DFT results

rock-salt BaSe was studied in r2SCAN+rVV10, where its average volume per atom equals 36 Å^3/atom. In the lab, it shows a volume of 35.94 Å³/atom (diffraction).

CuZnSn₂As₄ (I4̄) was studied in r2SCAN+rVV10, where its average volume per atom equals 24 Å^3/atom.

CaFeCoAs₂ (I4̄m2) was studied in DFT (r2SCAN), where its average volume per atom equals 18 Å^3/atom.

Within DFT (r2SCAN), TmZn₃ (Pnma) is found to have an average volume per atom of 17 Å^3/atom.

Zn3InGa3 (P63/mmc) was studied in DFT (r2SCAN), where its average volume per atom equals 18 Å^3/atom.

AsN (C2/m) was studied in r2SCAN+rVV10, where its average volume per atom equals 23 Å^3/atom.

Within DFT (r2SCAN), LaRuC₂ (Cmcm) is found to have an average volume per atom of 14 Å^3/atom.

BiMg₂InO₆ (R3) was studied in DFT (r2SCAN), where its average volume per atom equals 12 Å^3/atom.

Within DFT (r2SCAN), Y₅In (Cmmm) is found to have an average volume per atom of 31 Å^3/atom.

MoFe₁₁C₄ (P1) was studied in DFT (r2SCAN), where its average volume per atom equals 10 Å^3/atom.

Within DFT (r2SCAN), Ca3Mg4Pt4 (Immm) is found to have an average volume per atom of 21 Å^3/atom.

LaPdGa₂Al (I4̄m2) was studied in DFT (r2SCAN), where its average volume per atom equals 20 Å^3/atom.

Rb₆GeCl₈ (R3̄) was studied in r2SCAN+rVV10, where its average volume per atom equals 32 Å^3/atom.

Mg₅Zn₁₂Al₂ (C2/m) was studied in DFT (r2SCAN), where its average volume per atom equals 17 Å^3/atom.

AgBi₃Se₅ (C2/m) was studied in r2SCAN+rVV10, where its average volume per atom equals 27 Å^3/atom.

Mg₅Pd₂Zn (Pbam) was studied in DFT (r2SCAN), where its average volume per atom equals 17 Å^3/atom.

Within DFT (r2SCAN), NaCr₂Se₄ (P2/m) is found to have an average volume per atom of 23 Å^3/atom.

Within DFT (r2SCAN), RaBe₂P₂ (I4/mmm) is found to have an average volume per atom of 19 Å^3/atom.

Na₅AuO₃ (C2/m) was studied in DFT (r2SCAN), where its average volume per atom equals 15 Å^3/atom.

Within r2SCAN+rVV10, Rb₃YPu₂Te₆ (C2/m) is found to have an average volume per atom of 38 Å^3/atom.

Ho6CoBi2 (P-62m) was studied in r2SCAN+rVV10, where its average volume per atom equals 27 Å^3/atom.

Within DFT (r2SCAN), MgTiRh4Zn2 (P4/mmm) is found to have an average volume per atom of 14 Å^3/atom.

Within r2SCAN+rVV10, K2Se3 (Cmc21) is found to have an average volume per atom of 30 Å^3/atom. Measurements on it find a volume of 30.89 Å³/atom (diffraction).

Within DFT (r2SCAN), Mg₁₇CoAl₁₁ (Cm) is found to have an average volume per atom of 19 Å^3/atom.

Within DFT (r2SCAN), Ba₂InSn₆ (P3̄m1) is found to have an average volume per atom of 31 Å^3/atom.

Within DFT (r2SCAN), LiCaRhH₆ (F4̄3m) is found to have an average volume per atom of 9 Å^3/atom.

Within DFT (r2SCAN), Y₂NiRh₃Ge₄ (P4̄m2) is found to have an average volume per atom of 17 Å^3/atom.

Within DFT (r2SCAN), Sr₂Pt₇Al₁₂ (P6̄) is found to have an average volume per atom of 17 Å^3/atom.

KCa2BiCl8 (P2/m) was studied in r2SCAN+rVV10, where its average volume per atom equals 29 Å^3/atom.

Within DFT (r2SCAN), Sr₃Ag₄In₇ (C2/m) is found to have an average volume per atom of 25 Å^3/atom.

Ba₂PdIr₃O₁₂ (R3̄m) was studied in DFT (r2SCAN), where its average volume per atom equals 14 Å^3/atom.

Within r2SCAN+U, Na₄Co₇O₁₄ (P6̄) is found to have an average volume per atom of 11 Å^3/atom.